Simulation summary

hybrid DFT (HSE06) run on Au2 O2 Sr1 [I4_1/amd] finished: formation energy = -1.08 eV atom⁻¹
DFT (r2SCAN) run on Cd1 S1 Se4 Zn4 [R3m] finished: lowest ω_opt(Γ) (< 0 if imaginary) = 30.78 cm^-1
hybrid DFT (HSE06) run on C3 Nb1 Ta2 [Immm] (remark: doubtful: it includes the strain energy of another functional's geometry) finished: formation energy = -0.73 eV atom⁻¹
hybrid DFT (HSE06) run on Ge3 N8 Si2 Sn1 [R-3m] finished: calculated bandgap = 2.59 eV
PET-OMat-S (machine-learned potential) run on Al1 Ga3 In1 Sb5 [R3m], (0001) biaxial strain, ε = -2% finished: ΔE vs. the undeformed cell = 7.698 meV per atom, average in-plane stress (σ_xx + σ_yy)/2 (tensile > 0) = -2.036 GPa
MACE-MPA-0 (machine-learned potential) run on Au1 Ru1 Sc1 Zr1 [P4mm] finished: bulk modulus B = 120 GPa
MACE-MPA-0 (machine-learned potential) run on Mo3 Ta5 [Im-3m] finished: longitudinal wave speed c_L in a polycrystal = 4.771 km/s, isotropic aggregate V_S = 2.052 km/s, Debye temperature (elastic) = 267.6 K
r2SCAN+D3(BJ) run on Ga3 In1 Se1 Te3 [P3m1], (0001) biaxial strain, ε = -0.75% finished: volume per atom = 30.0 A^3/atom
PET-OMAD-S (machine-learned potential) run on C40 tantalum disilicide [P6_422] finished: volume per atom = 14.3 A^3/atom [measured: volume 14.47 Å³/atom (diffraction)]
DFT (r2SCAN) run on Cd3 Hg3 S2 Se2 Te2 [Cm] finished: calculated bandgap = 0.18 eV
DFT (LDA) run on Ru1 Si2 [P4/mmm] finished: volume per atom = 14.0 A^3/atom
hybrid DFT (HSE06) run on Ba1 F2 Sr1 [R-3m], (0001) biaxial strain, ε = +3% finished: lowest ω_opt(Γ) (< 0 if imaginary) = 70.31 cm^-1
r2SCAN+D3(BJ) run on La1 Na2 Se4 Y1 [P2/m] finished: average electronic part of the relative permittivity = 5.343, direction-averaged n(0) = 2.311
DFT (LDA) run on Ag3 Cu1 Sc4 [Im-3m] finished: formation energy = -0.30 eV atom⁻¹
r2SCAN+SOC run on Ba1 Br6 Na2 Sn1 [R3] (remark: doubtful) finished: hole effective mass (harmonic mean over directions) = 2.620 m0
DFT-PBEsol run on ZrTiNi2Cu2In2 [P-4m2] finished: bulk modulus B = 149 GPa
DFT (LDA) run on CoTlSi [P21/m] finished: volume per atom = 15.9 A^3/atom
DFT-PBEsol run on As1 Be1 Rb1 [P-6m2] (remark: doubtful) finished: hole effective mass (harmonic mean over directions) = 0.372 m0
hybrid DFT (HSE06) run on Cd1 Hg1 Mg1 Te4 Zn1 [Cm], ε_biax = -3% in the (010) plane, all other strains zero finished: average nearest-neighbour interatomic distance = 2.692 Å, minimum first-shell coordination distance d_min of Cd = 2.765 Å, longest Cd–X distance (X = first-shell neighbor) = 2.782 Å
SevenNet-l3i5 (machine-learned potential) run on Cd2HgS2Te [I-4m2] finished: volume per atom = 29.6 A^3/atom
DFT (r2SCAN) run on In1 Nb2 [I4/mmm] finished: lowest ω_opt(Γ) (< 0 if imaginary) = 154.0 cm^-1
DFT (r2SCAN) run on Ge1 Sn1 [P-6m2], under uniaxial strain of +1.5% in the [0001] direction finished: calculated bandgap = 0.00 eV
GW (G0W0 from r2SCAN) run on Ba1 Mg2 P4 Sr3 [Cm] finished: calculated bandgap = 2.13 eV
r2SCAN+D3(BJ) run on Cu1 H1 Se1 [P-1] finished: formation energy = -0.03 eV atom⁻¹